Task: estimate the rVV10 result for Sc2Ge2S5 (P-3m1).
Answer: enthalpy of formation -1.28 eV per atom

Task: estimate the revPBE+D3 result for a (111)-oriented surface of cubic magnesium phosphide (Mg₃P₂) (Pn3̄m) (slab thickness = 10.4 Å).
Answer: CBM depth below vacuum 2.46 eV

Task: estimate the HSE06@PBE result for a (010)-oriented surface of orthorhombic zirconium germanate (ZrGeO₄) (Cmmm) (slab thickness = 10.0 Å).
Answer: IP 8.20 eV

Task: estimate the DFT-PBE result for a (100)-oriented film of Ag1 In1 (slab thickness of about 7 Å, indexed in the ordered cell, In atoms nearest the surface replaced with Al).
Answer: density of states within about 0.2 eV of the Fermi energy 0.343 states/eV per atom

Q: What does DFT (LDA) give for a (001)-oriented film of aluminum nitride (AlN) (thickness ~10 Å, In replacing the outermost Al atoms)?
A: The IP is 2.32 eV.

Q: What does MACE-MPA-0 (machine-learned potential) give for rhombohedral Au1 Cu1 Ni4 Sn2 (R3̄m)?
A: The enthalpy of formation is -0.12 eV per atom.

Task: estimate the PET-MAD-S 1.6 (machine-learned potential) result for orthorhombic Ge2 Ti1 V1 (100) (Immm) (slab thickness = 7.1 Å).
Answer: E_surf 1.66 J m-2

Q: What does DFT-PBE give for a neutral Ba vacancy in ThCr2Si2-type BaRu2As2 (I4/mmm) (25-atom cell, from the pure elements)?
A: The defect formation energy is 2.93 eV.

Task: estimate the PET-OMAD-S (machine-learned potential) result for Sb substituting for Ge (next to 3 Ge and 1 Si) in SiGe (Imm2) (under -1% of biaxial strain in the (001) plane ({10-10} on the underlying hexagonal axes), 1 in 16).
Answer: substitutional energy 0.75 eV

Q: What does DFT-PBEsol give for hexagonal Al2 I1 La2 (P6₃/mmc)?
A: The volume per atom is 28.4 A^3/atom.
Experiment gives Al2 I1 La2 (P63/mmc) a volume of 29.14 Å³/atom (diffraction).

Task: estimate the r2SCAN+rVV10 result for a neutral N vacancy (site 2 of 6) in ScGa2Al3N6 (Cm) (36-atom cell, from the pure elements) (remark: doubtful).
Answer: defect formation energy 5.03 eV

Task: estimate the DFT (LDA) result for tetragonal Au4 V1 (110) (I4/m) (slab thickness = 13.6 Å).
Answer: density of states within about 0.2 eV of the Fermi energy 1.024 states/eV per atom, spin polarisation in the vicinity of the Fermi level 55.63 % and largest atomic spin magnetic moment 1.816 μB

Task: estimate the LAK result for monoclinic Ge1 Sn1 Te2 (010) (Cm) (slab thickness = 6.4 Å) (remark: doubtful: it includes the strain energy of another functional's geometry).
Answer: E_surf 0.23 J m-2

Task: estimate the r2SCAN+D3(BJ) result for a 2D slab of monoclinic molybdenum diselenide (MoSe₂) (P2₁/m) (layer number N = 1).
Answer: enthalpy of formation -0.55 eV per atom

Q: What does DFT-HSE06 give for rhombohedral Cd2 Ge1 O12 Sn3 Zn2 (R3)?
A: The calculated band gap is 3.03 eV.

Task: estimate the WC result for a (100) film of HgZnF4 (about 10 Å thick ({110} on the underlying tetragonal axes), with Cl for the outermost F).
Answer: CBM depth below vacuum 5.91 eV

Q: What does WC give for the (110) surface of B2 GaCo (Pm-3m) (8.2 Å film)?
A: The density of states within about 0.2 eV of the Fermi energy is 0.799 states/eV per atom.

Task: estimate the DFT-PBEsol result for a neutral C vacancy (next to 3 Si and 1 Ti) in TiSiC2 (P3m1) (under -1.5% of biaxial strain in the (0001) plane (on the ordered crystal's own axes), 32-atom cell).
Answer: average nearest-neighbor outward relaxation at the defect site -0.013 Å and largest displacement magnitude among host-lattice atoms 0.200 Å

Task: estimate the PET-OMat-S (machine-learned potential) result for a neutral vacancy on the Sc sublattice (site 1 of 3) in rhombohedral O6 Sc3 Y1 (R3) (40-atom supercell, referenced to the pure elements).
Answer: defect formation energy 13.00 eV

Task: estimate the DFT-HSE06 result for a (110)-oriented surface of gallium antimonide (GaSb) (slab thickness = 10.7 Å).
Answer: CBM depth below vacuum 3.83 eV
Measurements on it find an electron affinity of 4.06 eV (single crystal, (110) face, photoelectric threshold minus gap).

Q: What does vdW-DF-C09 give for tetragonal Al3 As1 P2 (100) (I4̄m2) (slab thickness = 3.9 Å)?
A: The CBM depth below vacuum is 3.65 eV.

Q: What does HSE06@PBE give for neutral Se on the Sn site (site 3 of 4) in monoclinic S5 Se3 Sn4 (Pm) (24-site supercell)?
A: The calculated largest energy gap near the Fermi level is 1.291 eV and the calculated energy gap between occupied and unoccupied states is 1.291 eV.
As measured, undoped SnS1.25Se0.75 (alloy, P-3m1) has an optical gap of 1.71 eV (300 K, piezoreflectance).

Task: estimate the PET-MAD-S 1.6 (machine-learned potential) result for hexagonal Ga1 In2 Sn1 Ti12 (P6̄m2) (remark: doubtful: the cell and its end members may not have kept one structure).
Answer: formation energy referenced to the P6̄m2 phases of Ti₆InGa and Ti₆InSn 1.424 meV per atom

Q: What does rVV10 give for a 2D slab of rhombohedral Bi1 Sb1 Sn1 Te4 (R3m) (layer number N = 1)?
A: The IP is 5.17 eV.